Simulation summary

According to DFT (PBEsol), Mo5Mn in Cmmm (remark: not the ground state) has an aggregate compressional wave velocity VP of 6.069 km/s, a transverse sound velocity vt of the polycrystalline aggregate of 3.314 km/s and a Debye temperature (elastic) of 449.8 K.
According to HSE06 hybrid DFT, Sc4AsSe3 in I4/mmm has a calculated energy gap of 0.00 eV.
According to r2SCAN meta-GGA, TaNb2VN4 in Pmm2 (+3% biaxial strain in the (001) plane, other dimensions held) (remark: without LO-TO splitting) has a maximum zone-center phonon frequency (no LO-TO splitting) of 600 cm⁻¹.
According to DFT (PBEsol), Fe2BaSi in P63/mmc (remark: without LO-TO splitting) has a maximum zone-center phonon frequency (no LO-TO splitting) of 432 cm⁻¹.
According to HSE06 hybrid DFT, Ag2Rh2Ca3SrN2 in Fmmm has a calculated energy gap of 0.00 eV.
According to r2SCAN meta-GGA, HfTaSe4 in P-3m1 (+1.5% biaxial strain in the (0001) plane, other dimensions held) has a density of states within about 0.2 eV of the Fermi energy of 0.403 states/eV per atom.
At the DFT-LDA level, CdSiP2 chalcopyrite (+1.5% biaxial strain in the (001) plane) shows an electron effective mass m* of 0.35 m0.
At the BLYP level, InPd2Te in P-6m2 shows a Debye temperature (elastic) of 197.9 K.
At the r2SCAN meta-GGA level, CaWSe4 in I41/a shows a calculated density of 5.294 g cm⁻³, an average nearest-neighbor distance of 2.450 Å, a cell length a of 6.495 Å, a c of 16.05 Å and a d_avg (Se site to first-shell neighbours) of 2.325 Å.
According to DFT (PBEsol), cubic perovskite MnCsCl3 (+1.5% biaxial strain in the (001) plane) has a calculated energy gap of 2.45 eV.
At the HISS level, C10H12N2O8S2 in P-1 shows a calculated lowest direct bandgap of 5.510 eV.
At the HSE03 level, C10H6N4O4 in Fmmm (at 1 GPa) shows a calculated lowest direct bandgap of 2.674 eV.
According to DFT-LDA, Re2GaC in P63/mmc has a density of states within about 0.2 eV of the Fermi energy of 0.818 states/eV per atom.
At the PBEsol+SOC level, Fe6MgAs4 in P-6m2 shows a density of states within about 0.4 eV of the Fermi energy of 1.141 states/eV per atom, a maximum spin magnetic moment on a single atom of 1.346 Bohr magnetons and a maximum absolute local orbital moment of 0.057 Bohr magnetons.
At the PET-MAD-S 1.6+D3(BJ) (machine-learned potential) level, Hg2CdTe3 in Cmc21 shows a volume per atom of 34.8 A^3/atom.
At the MACE-MPA-0 (machine-learned potential) level, TiHfAlKO6 in F-43m shows an enthalpy of formation of -2.40 eV per atom.
According to r2SCAN meta-GGA, Sc2ZrTaN4 in P2/m (+0.75% uniaxial strain along [001]) has a density of states within about 0.2 eV of the Fermi energy of 0.273 states/eV per atom, a strain-induced change in total energy of 0.722 meV/atom and an applied uniaxial stress (σ > 0 for tension) of 2.962 GPa.
When C4Cl6Ge2O4Ru (P21/c) at ambient pressure is measured, the volume is 22.58 Å³/atom (diffraction). At the PET-OMat-S+D3(BJ) (machine-learned potential) level, C4Cl6Ge2O4Ru in P21/c (at 4 GPa) shows a volume per atom of 18.0 A^3/atom.
According to PET-OMat-S (machine-learned potential), InCdAg3Au4 in P1 has a volume per atom of 18.6 A^3/atom.
According to DFT-LDA, AlLiSe2 in I-42d (-2.4% uniaxial strain along [100], other dimensions held) has a hole effective mass (harmonic mean over directions) of 0.519 m0, a strain-induced change in total energy of 2.502 meV/atom and an applied uniaxial stress (σ > 0 for tension) of -1.453 GPa.
At the DFT-LDA level, GaNi2Mg in Fm-3m shows an enthalpy of formation of -0.38 eV per atom.
At the PBEsol+DMFT level, VP4 in C2/c (+1% biaxial strain in the (100) plane) shows a largest screened d-shell local moment in the paramagnetic phase of 0.696 Bohr magnetons, a max. d-shell μ_inst of 1.991 Bohr magnetons and a quasiparticle mass renormalization of 1.722.
Experiment gives CrB2 (P6/mmm) a shear modulus of 175 GPa (single crystal, 300 K, rectangular parallelepiped resonance), a Young's modulus of 540 GPa, a C13 of 119.7 GPa (single crystal, 300 K, rectangular parallelepiped resonance), a C33 of 343.3 GPa (single crystal, 300 K, rectangular parallelepiped resonance) and a Poisson's ratio of 0.206 (single crystal, 300 K, rectangular parallelepiped resonance). According to DFT (PBEsol), AlB2-type CrB2 in P6/mmm (remark: doubtful) has a GH of 141.3 GPa, an E_Hill of 357.1 GPa, a stiffness matrix element C13 of 212.6 GPa, a stiffness matrix element C33 of 213.4 GPa, a VRH Poisson's ratio of 0.264 and an aggregate compressional wave velocity VP of 8.943 km/s.
In the lab, unstrained La2O2S (P-3m1) shows a volume of 19.70 Å³/atom (diffraction). According to r2SCAN meta-GGA, hexagonal La2O2S (+1.5% biaxial strain in the (0001) plane) has a volume per atom of 20.1 A^3/atom.
According to DFT (PBEsol), CaVO2H in P4/mmm has a magnetic moment of 0.00 μ_B/atom.
At the MS-B86bl level, AgY4Mg3 in P4/mmm (-1.5% biaxial strain in the (110) plane) shows a density of states within about 0.2 eV of the Fermi energy of 0.981 states/eV per atom.
According to r²SCAN-L, AgNiSrSi in R3m (on the lattice of SrNiCuSi) has a calculated energy gap of 0.00 eV.
According to PET-OMat-S (machine-learned potential), CrMoSb4 in Cm (+1.2% biaxial strain in the (001) plane) has a strain-induced change in total energy of 1.898 meV/atom and an average in-plane stress (σxx + σyy)/2 (tensile > 0) of 1.012 GPa.
At the HSE06 hybrid DFT level, ZnK2GeSe4 in P4/nbm shows a calculated energy gap of 2.37 eV.
According to HSE12, NbMn2CuO6 in R3 (remark: without LO-TO splitting) has a maximum zone-center phonon frequency (no LO-TO splitting) of 751 cm⁻¹.
According to evGW0@r²SCAN, InGeS3 in C2/m (at 1 GPa) has a calculated lowest direct bandgap of 2.334 eV.
At the EAM (force field) level, Au2PdNi3Ta2 in Ibam (Ibam order with 25% unlike pairs) (remark: doubtful: it relaxed to a cell whose proportions differ from the given one's by over 8%) shows a volume per atom of 14.7 A^3/atom.